First-principles data

Within r²SCAN+D3(BJ), rhombohedral As8Te3 in #166 (at 2 GPa) is found to have a volume of 23 Å³/atom.

rhombohedral Nb2Si5C4Ge3 in #160 (at 1 GPa) was studied in r²SCAN, where its volume equals 15 Å³/atom.

Within PET-MAD-S 1.6 (machine-learned potential), monoclinic Ga2B3N5 in #8 ((010) plane strained biaxially by +1.5%) is found to have a volume of 8 Å³/atom.

Within LDA, rhombohedral BiInCdTe in #160 is found to have a volume of 35 Å³/atom.

Within r²SCAN, rhombohedral Ac2SH4 in #166 is found to have a volume of 17 Å³/atom.

Within rev-vdW-DF2, VInSbF6 in P3 (spins parallel) is found to have a volume of 17 Å³/atom.

hexagonal ZnNi6Ti in #187 was studied in PBEsol, where its volume equals 11 Å³/atom.

Within MACE-MPA-0 (machine-learned potential), tetragonal CuCoRuTi3 in #139 (I4/mmm site ordering, fraction of unlike pairs = 80%) is found to have a volume of 14 Å³/atom.

rhombohedral AuTePSe in #160 was studied in PBEsol, where its volume equals 26 Å³/atom.

Within r²SCAN+D3(BJ), Nb2VS2Se4 in P3m1 is found to have a volume of 21 Å³/atom.

Within r²SCAN+D3(BJ), oxammite (C2H10N2O5) is found to have a volume of 8 Å³/atom. In experiments on it, the volume is 8.12 Å³/atom (diffraction).

InAlAs2 in P3m1 was studied in GFN1-xTB (tight binding), where its volume equals 24 Å³/atom.

Within WC, tetragonal PdFe4Mn5 in #123 is found to have a volume of 12 Å³/atom.

AgCo3Al4 in P4/mmm was studied in PBEsol, where its volume equals 12 Å³/atom.

Within PET-OMat-S (machine-learned potential), hexagonal Co3W in #187 is found to have a volume of 12 Å³/atom. When Co3W (P63/mmc) is measured, the volume is 11.69 Å³/atom (diffraction).

monoclinic GaAlZn8 in #12 ((001) plane strained biaxially by -1%) was studied in PBEsol, where its volume equals 15 Å³/atom.

Within r²SCAN-L, Mg2HgO3 in P2/m is found to have a volume of 11 Å³/atom.

Within HSE06, orthorhombic Au2SrGeO4 in #23 (-3% [010] uniaxial strain) is found to have a volume of 17 Å³/atom.

HP1-silicon disulfide (-2.4% [001] uniaxial strain) was studied in rev-vdW-DF2, where its volume equals 22 Å³/atom. When unstrained SiS2 (I-42d) is measured, the volume is 21.34 Å³/atom (diffraction).

C4Cl4S3 in P-1 (at 1 GPa) was studied in rVV10, where its volume equals 19 Å³/atom. When C4Cl4S3 (P-1) at ambient pressure is measured, the volume is 21.18 Å³/atom (180 K, diffraction).

Within r²SCAN, trigonal CrMo2W2N5 in #156 (P3m1 site ordering, fraction of unlike pairs = 4%) is found to have a volume of 10 Å³/atom.

Within r²SCAN+rVV10, monoclinic PbGe3SSe3 in #8 (-2.25% [010] uniaxial strain) is found to have a volume of 24 Å³/atom.

Within PBEsol, orthorhombic Zn3Ag5 in #38 is found to have a volume of 16 Å³/atom.

Within HSE06, trigonal Y4In3BN8 in #156 (at 5 GPa) is found to have a volume of 15 Å³/atom.

cubic SnRuLa3 in #221 (at 4 GPa) was studied in PBEsol, where its volume equals 29 Å³/atom.

Within r²SCAN, orthorhombic Pd2As in #36 ((001) plane strained biaxially by -1.2%) is found to have a volume of 16 Å³/atom. Measurements on unstrained Pd2As (Cmc21) find a volume of 14.98 Å³/atom (diffraction).

Ba2PbScTi2O9 in P-3m1 was studied in mBEEF, where its volume equals 13 Å³/atom.

K3BiAs6Se12 in P-3 was studied in r²SCAN, where its volume equals 30 Å³/atom.

Cu3AgGa2Al2Te8 in C2 (-0.8% biaxial strain in the (001) plane) was studied in r²SCAN, where its volume equals 28 Å³/atom.

orthorhombic Ni6PdFe5 in #65 (-3% [100] uniaxial strain) was studied in EAM (force field), where its volume equals 12 Å³/atom.

monoclinic GaMg in #12 (+1.6% [001] uniaxial strain) was studied in BEEF-vdW, where its volume equals 20 Å³/atom. Experiment gives unstrained GaMg (I41/a) a volume of 19.16 Å³/atom (diffraction).

trigonal Cr3W3C2N4 in #156 was studied in r²SCAN, where its volume equals 10 Å³/atom.